When Ba3CaTi4O10 [I4/mmm] (on the lattice of Ba3EuTi4O10) is calculated with PBEsol+DMFT, the theoretical band-gap energy is 0.00 eV. When Pb₂Cd₂SSe₃ [#156] is calculated with r2SCAN0, the theoretical band-gap energy is 2.47 eV. When Cs2NaAsF6 [Fm-3m] is calculated with HSE06, the theoretical band-gap energy is 5.95 eV. We ran HSE06 on SnBa₅S₆ [#12] (under biaxial strain of +1.5% in the (100) plane) and found that its theoretical band-gap energy is 2.67 eV. We ran HSE06 on indium sesquioxide [#12] (under 5 GPa) and found that its theoretical band-gap energy is 2.22 eV. In the lab, In2O3 (cubic bixbyite, Ia-3) at ambient pressure shows a band gap of 2.7 eV (single crystal, photoemission). When Al₃InAs₂P₂ [#156] (-1% [112̄0] uniaxial strain) is calculated with r2SCAN, the theoretical band-gap energy is 1.79 eV. When indium monobismuthide [#123] is calculated with PBEsol, the theoretical band-gap energy is 0.00 eV. When AlRh₇ [#225] (under biaxial strain of -2.25% in the (001) plane) is calculated with HSE06, the theoretical band-gap energy is 0.00 eV. We ran r2SCAN on YGeTaO₆ [#149] (under biaxial strain of -2% in the (0001) plane) and found that its theoretical band-gap energy is 4.28 eV. When Ag2CuIn2 [C2/m] (+3% biaxial strain in the (010) plane) is calculated with OFR2, the theoretical band-gap energy is 0.00 eV. We ran PBEsol on SnZr₂SiO₈ [#44] and found that its theoretical band-gap energy is 2.48 eV. When stannite CdCu₂GeTe₄ (-1% [001] uniaxial strain) is calculated with HSE06, the theoretical band-gap energy is 0.68 eV.